First-principles data

crystal & symmetry & case & theory & remark & result & experimental value \\
\hline
lithium vanadium telluride LiVTe$_{2}$ & P6$_{3}$/mmc & - & BEEF-vdW & - & calculated band gap 0.28 eV & - \\
Cd$_{4}$HgSSe$_{4}$ & R3m & - & PET-OMAD-S (machine-learned potential) & - & lowest zone-centre optic mode frequency (negative when imaginary) 19.49 cm^-1 & - \\
B35 FeGe & - & -3.6% [1-100] uniaxial strain, lateral dimensions fixed & PET-OMat-S (machine-learned potential) & - & strain energy per atom 17.34 meV atom⁻¹; tension-positive uniaxial stress -11.07 GPa & - \\
YBO$_{2}$S & Cmc2$_{1}$ & - & HSE06 & - & Γ-point frequency of the computational cell's topmost phonon branch 1524 cm^-1 & - \\
half-Heusler NbIrGe & F-43m & - & PBEsol & - & lowest zone-centre optic mode frequency (negative when imaginary) 199.7 cm^-1; optical anisotropy Δn (n$_{e}$ − n$_{o}$) 0.000 & - \\
In3AlGa2P5Bi & Cm & - & HSE06 & - & V/N 24.7 A^3/atom & - \\
PNO & P3$_{2}$ & - & r2SCAN & - & E$_{f}$ -1.34 eV per atom & PNO (alloy, I-42d): formation enthalpy = -371.7 kJ/mol (298 K, high-temperature solution calorimetry in sodium molybdate melt) \\
VFe4Pd & F-43m & on the lattice of NbFe4Pd & vdW-DF-cx & doubtful & density of states N(E) averaged over approximately E$_{F}$ ± 0.2 eV 1.040 states/eV per atom; electron spin polarization in an energy window around E$_{F}$ -20.21 %; max. atomic spin moment m$_{s}$ 2.153 μB & - \\
intermetallic K$_{2}$MgCdBi$_{2}$ & P-4m2 & - & PBEsol & - & second-order elastic constant C$_{44}$ 9.10 GPa; Voigt-Reuss-Hill Poisson ratio ν$_{VRH}$ 0.261; polycrystalline longitudinal sound velocity 2.661 km s⁻¹; transverse acoustic velocity v$_{T}$ in polycrystalline form 1.514 km s⁻¹; Debye temperature from elastic constants 156.4 K & - \\
francium silver oxide FrAgO$_{2}$ & Cmcm & - & PBEsol & - & conduction-band effective mass 1.69 m0 & - \\
Mg2Cd2HgTe5 & Imm2 & -1.6% biaxial strain in the (100) plane & PBEsol & - & V/N 33.3 A^3/atom & - \\
Rb2PdS2 & Immm & - & r2SCAN & - & longest center-to-vertex distance in the S coordination polyhedron 2.390 Å & - \\
TlLi$_{2}$AsI$_{6}$ & R-3 & uniaxial strain ∥ [0001]: +2% & PBEsol & without LO-TO splitting & top zone-centre optical mode 252 cm^-1 & - \\
potassium lanthanum titanium oxide KLaTi$_{2}$O$_{6}$ & C2/m & uniaxial strain ∥ [010]: +2% & PBEsol & - & calculated minimum direct band gap 3.506 eV & - \\
MgGe$_{2}$O$_{5}$ & Cmcm & - & SevenNet-l3i5 (machine-learned potential) & - & V/N 11.1 A^3/atom & - \\
IrCoHf$_{2}$Zr$_{2}$Si$_{4}$ & C222 & - & r2SCAN & - & volumetric mass density 8.861 g/cm³; average nearest-neighbour interatomic distance 2.517 Å; cell length a 5.532 Å; unit-cell edge length b 11.08 Å; lattice parameter c 5.519 Å; average of the 8 shortest interatomic distances from the Hf site 2.656 Å & - \\